Simulation summary

1. As4Te3 (space group R-3m, no. 166): HSE12s volume 26.0 Å³ per atom
2. rock-salt strontium monoxide (space group Fm-3m, no. 225): PET-OMat-S (machine-learned potential) volume 17.6 Å³ per atom [measured: volume = 17.18 Å³/atom (diffraction)]
3. Cu4NiCd (space group P4/mmm, no. 123): PBEsol formation energy 0.05 eV per atom
4. TlIrS2 (space group P63/mmc, no. 194): PET-OMat-S (machine-learned potential) volume 21.1 Å³ per atom
5. Na2ZnSnSe4 (space group I-42m, no. 121), I-42m order with 33% unlike pairs: HSEsol (remark: doubtful: it includes the strain energy of another functional's geometry) energy relative to the I-42m order with 100% unlike pairs 58.54 meV/atom
6. BaBi2Ga2O7 (space group R32, no. 155): HSE06 density 5.971 g/cm³, mean distance to the nearest neighbour 1.951 Å, lattice constant a 5.595 Å, lattice constant c 24.83 Å, mean distance from the Ga site to its 4 nearest neighbours 1.839 Å
7. HgGa4P4Te (space group R3m, no. 160): MACE-MPA-0 (machine-learned potential) formation energy -0.31 eV per atom
8. platinum monogermanide (space group P63/mmc, no. 194): LAK density of states within about 0.2 eV of the Fermi level 0.414 states/eV per atom, mean Fermi velocity 8.327 10⁵ m/s
9. AgCu2Bi4 (space group R-3m, no. 166): HSE06 density of states within about 0.2 eV of the Fermi level 0.390 states/eV per atom
10. MoSiO2 (space group P3m1), at 1 GPa: HSE06 density of states within about 0.2 eV of the Fermi level 0.233 states/eV per atom, mean Fermi velocity 7.882 10⁵ m/s
11. Ag3NO3Se (space group R3c), +1.5% uniaxial strain along [1-100]: vdW-DF3-opt1 calculated smallest direct gap 0.710 eV
12. HfVIr6 (space group Fm-3m, no. 225): SevenNet-0 (machine-learned potential) shear modulus (Hill average) 73.97 GPa, Young's modulus (Hill average) 204.7 GPa, elastic constant C11 363.0 GPa, elastic constant C12 258.1 GPa, elastic constant C44 93.09 GPa, Poisson's ratio (Hill average) 0.384